First-principles data

formula	symmetry	system	lab value	theory	remark	result
Hf2SnGeO8	P2/m	-	-	PBEsol	-	unit-cell parameter a 4.710 Å; lattice constant b 3.129 Å; c 9.457 Å; crystal density 8.059 g/cm3; nearest-neighbor distance averaged over all atoms 1.993 Å; cell angle beta (conventional cell) 90.95 °
SbTeTh	P4/nmm	+1% biaxial strain in the (100) plane	-	PBEsol	-	strain-induced change in total energy 1.397 meV per atom; average in-plane stress (tensile positive) 0.853 GPa
Si3NbC4	Cmmm	-	-	PBE	-	formation energy 0.40 eV atom⁻¹
LiNaSe	F-43m	-2.25% biaxial strain in the (001) plane	-	PBE0@PBE	-	calculated minimum direct band gap 4.123 eV
Bi12Mn4Nd	Im-3	-	-	PBE	-	unit-cell parameter a 9.980 Å
BiLaO6Sc2	I-42m	-	-	PBEsol	-	formation energy -2.96 eV atom⁻¹
Ga5PAs4	R3m	-	-	r2SCAN+D3(BJ)	-	harmonic mean of the directional hole effective masses 0.147 m_e
Cl6Cs2InNa	Fm-3m	-0.8% biaxial strain in the (001) plane	-	PBEsol	-	strain-induced change in total energy 0.743 meV per atom; average in-plane stress (tensile positive) -0.414 GPa
Fe4N	Pm-3m	-	-	PET-OMat-S (machine-learned potential)	-	lowest optical phonon frequency at Γ (imaginary shown as negative) 139.4 1/cm
SSeZn2	P3m1	-1.5% uniaxial strain along [11-20]	-	r2SCAN	-	mean ε_trans 0.429 %
LaRu3Si2	P6/mmm	-	a = 5.676, c = 3.558 Å (powder XRD at room temperature)	PBEsol	-	unit-cell parameter a 5.626 Å; c 3.573 Å; crystal density 8.449 g/cm3; nearest-neighbor distance averaged over all atoms 2.553 Å; minimum first-shell distance around La 3.248 Å; first-shell La bond distance (max.) 3.573 Å
In3GaP2As2	Cm	-1% uniaxial strain along [010]	-	MACE-MPA-0 (machine-learned potential)	-	strain-induced change in total energy 0.601 meV per atom; uniaxial stress (tension positive) -0.725 GPa
AlInN2	I4_1/amd	-	Al0.5In0.5N (alloy, wurtzite, P63mc): optical gap = 2.56 eV (film, sputtered on sapphire, degenerate n-type 10^20-10^21 cm-3, Burstein-Moss shifted)	LAK	-	calculated VBM–CBM gap 2.25 eV
Co2Cu2Ni	Immm	-	-	PBEsol	-	electronic density of states near the Fermi level (within about 0.2 eV) 0.934 states/eV per atom; spin polarization near the Fermi level -59.94 %; max. atomic spin moment ms 1.547 μB
Cl8ScV	P2	-	-	PBE+D3(BJ)	doubtful	harmonic mean of the directional hole effective masses 1.963 m_e
CrO3	Ama2	+3% uniaxial strain along [100]	-	optB88-vdW	doubtful	harmonic mean of the directional hole effective masses 2.133 m_e